{"compound": "NaCaAs", "space_group": "F-43m", "system": "on the lattice of NaCaP", "method": "LDA", "remark": "doubtful", "hole mass (harmonic mean over directions) [m_e]": 3.101}
{"compound": "Si3TaTi2", "space_group": "Cmmm", "method": "PET-MAD-S 1.6 (machine-learned potential)", "formation energy [eV per atom]": -0.43}
{"compound": "ordered CoAl0.5In0.5O4", "space_group": "P-1", "system": "ferromagnetic", "method": "PBEsol", "magnetic moment [μB per atom]": 0.33}
{"compound": "AlIn4N4Sb", "space_group": "R3m", "method": "r2SCAN", "volume [Å³ per atom]": 17.6}
{"compound": "C16H4Cl4N4", "space_group": "P-1", "method": "CHGNet 0.3.0+D3(BJ) (machine-learned potential)", "volume [Å³ per atom]": 12.0, "expt.": "volume 12.89 Å³/atom (296 K, diffraction)"}
{"compound": "Au4PdU", "space_group": "F-43m", "method": "mBEEF", "density of states within about 0.2 eV of the Fermi level [states/eV per atom]": 2.890}
{"compound": "LiS2TlZn", "space_group": "I-4m2", "method": "SCAN+rVV10", "electron effective mass [electron masses]": 0.29}
{"compound": "CH7N7O4", "space_group": "Pc", "system": "-1% biaxial strain in the (001) plane", "method": "r2SCAN+D4", "remark": "doubtful", "electron effective mass [electron masses]": 6.38}
{"compound": "CdLa2NiO6", "space_group": "R3", "system": "R3-ordered, unlike-pair fraction 43%", "method": "PBE0", "calculated band gap [eV]": 3.34}
{"compound": "tungsten trioxide", "space_group": "P-421m", "system": "-1.6% strain applied along the [001] axis", "method": "optB88-vdW", "remark": "doubtful", "hole mass (harmonic mean over directions) [m_e]": 1.745}
{"compound": "Hf2LaMg3", "space_group": "P4/mmm", "method": "mBEEF", "volume [Å³ per atom]": 23.3}
{"compound": "CoFeNiPd", "space_group": "P2/m", "system": "+1% biaxial (001) strain at constant perpendicular cell length", "method": "WC", "magnetic moment [μB per atom]": 1.39, "expt.": "unstrained Fe0.25Co0.25Ni0.25Pd0.25 (alloy, Fm-3m): saturation moment per atom 1.478 μB (magnetization isotherm at 50 K)"}
{"compound": "CdAl4Se7", "space_group": "C2/c", "method": "PBEsol", "volume [Å³ per atom]": 26.0}
{"compound": "mercurous iodide", "space_group": "P63mc", "system": "at a pressure of 0.5 GPa", "method": "r2SCAN+D3(BJ)", "density [g/cm³]": 7.322, "mean distance to the nearest neighbour [Å]": 2.927, "shortest distance from Hg to another atom [Å]": 2.927, "expt.": "HgI (tetragonal, I4/mmm) at ambient pressure: density 7.7 g/cm³"}
{"compound": "AlB2Fe2", "space_group": "Cmmm", "system": "(001) biaxial strain, ε = +1.6%", "method": "r2SCAN", "density of states within about 0.2 eV of the Fermi level [states/eV per atom]": 0.191, "spin polarisation near the Fermi level [%]": 24.21, "largest spin moment on one atom [μB]": 1.566, "expt.": "unstrained AlB2Fe2 (Cmmm): ordered moment 1.22 μB (for Fe, 5 K, SQUID saturation magnetization per Fe atom)"}
{"compound": "MgOSc3", "space_group": "Cmcm", "method": "optB88-vdW", "remark": "doubtful: it includes the strain energy of another functional's geometry", "energy relative to the Pm-3m structure [meV/atom]": 61.90}